[Stillinger-Weber (force field)] Hg2Zn4TeSSe4 (C2, monoclinic), [100]–[010] shear strain: +3.6% (remark: without LO-TO splitting): top optical phonon = 410 cm⁻¹
[r2SCAN] Sc5C3N (P63mc, hexagonal) (remark: without LO-TO splitting): top optical phonon = 701 cm⁻¹
[GFN1-xTB (tight binding)] Pb5SnTe6 (C2/m, monoclinic), +2.25% biaxial strain parallel to (100), zero out-of-plane strain (remark: without LO-TO splitting): top optical phonon = 159 cm⁻¹
[PBEsol] Nb4InSiC2 (P-6m2, hexagonal) (remark: without LO-TO splitting): top optical phonon = 631 cm⁻¹
[PBEsol] Li4AgAu3Se4 (C2/m) (remark: without LO-TO splitting): top optical phonon = 363 cm⁻¹
[HSE06+D3] CdI2-type SiS2 (P-3m1, trigonal), ε_[11-20] = +0.5%, uniaxial (remark: without LO-TO splitting): top optical phonon = 593 cm⁻¹ [expt.: unstrained SiS2 (bulk chain structure of edge-sharing tetrahedra, Ibam): highest zone-centre phonon 630 cm⁻¹ (Raman)]
[PBEsol] Ba4SeS2Te (Pmmm, orthorhombic) (remark: without LO-TO splitting): top optical phonon = 192 cm⁻¹
[MACE-MPA-0 (machine-learned potential)] Ta3Al5 (Pmmm) (remark: without LO-TO splitting): top optical phonon = 350 cm⁻¹
[rVV10] Ga3TeSe2 (Cm, monoclinic), biaxially strained by +0.5% in the (001) plane (remark: without LO-TO splitting): top optical phonon = 277 cm⁻¹
[SevenNet-l3i5+D3(BJ) (machine-learned potential)] Mg3CdO2S2 (C2) (remark: without LO-TO splitting): top optical phonon = 501 cm⁻¹
[HSE06+D3(BJ)] MgVI4 (R-3m, rhombohedral), ε = +3.6% along [11-20], all other strain components zero (remark: without LO-TO splitting): top optical phonon = 284 cm⁻¹
[PET-MAD-S 1.6 (machine-learned potential)] CsCl-type LiPd (Pm-3m), +1% biaxial strain in the (111) plane (remark: without LO-TO splitting): top optical phonon = 387 cm⁻¹